ordered Si0.5Ge0.5O2 (P2_1/c), +1.5% biaxial strain in the (001) plane
functional: DFT (PBE)
harmonic average of the effective mass of holes over crystal directions: 1.382 m₀
E_strain: 4.715 meV per atom
avg. in-plane stress (+ = tension): 5.864 GPa

MoReS4, freestanding sheet
functional: DFT (r2SCAN)
work function Φ: 4.65 eV

Sc5GaN6 (C2/m), on the lattice of Sc5InN6
functional: DFT (PBEsol)
average distance from each atom to its closest neighbor: 2.227 Å
mean bond length between the Ga site and its 6 nearest neighbours: 2.232 Å

Pb2TiNbO6 (P4/mmm)
functional: rSCAN
remark: doubtful: it includes the strain energy of another functional's geometry
formation energy from the elements: -2.38 eV/atom

Ta2W2MoN5 (P3m1), +1.6% biaxial strain in the (0001) plane
functional: DFT (PBEsol)
calculated band gap: 0.00 eV

LiBiI4 (C2/m)
functional: MACE-MPA-0+D3(BJ) (machine-learned potential)
atomic volume: 36.6 Å³ per atom

ordered ZnSn0.5Ge0.5O3 (R3), +1.6% biaxial strain in the (10-10) plane
functional: rigid-ion Morse (force field)
E_strain: 6.284 meV per atom
avg. in-plane stress (+ = tension): 6.035 GPa

SnHfSi2O8 (Imm2), -0.8% biaxial strain in the (001) plane
functional: GLLB-SC
calculated band gap: 5.66 eV

Mg2CdZn5O8 (Cm)
functional: DFT (r2SCAN)
harmonic average of the effective mass of holes over crystal directions: 0.893 m₀

Ta4GeC3 (P-43m), +0.5% uniaxial strain along [001]
functional: PET-OMAD-S (machine-learned potential)
remark: without LO-TO splitting
highest optical phonon frequency at Γ: 681 cm^-1

NaCl-type InTe, at 1.5 GPa
functional: PBE+D3
atomic volume: 29.1 Å³ per atom
experiment: InTe (Fm-3m) at ambient pressure: volume 29.22 Å³/atom (diffraction)

ordered Ba0.5Sr0.5TiO3 (Fm-3m), +2.4% biaxial strain in the (110) plane
functional: PBE+U
E_strain: 14.54 meV per atom
avg. in-plane stress (+ = tension): 7.393 GPa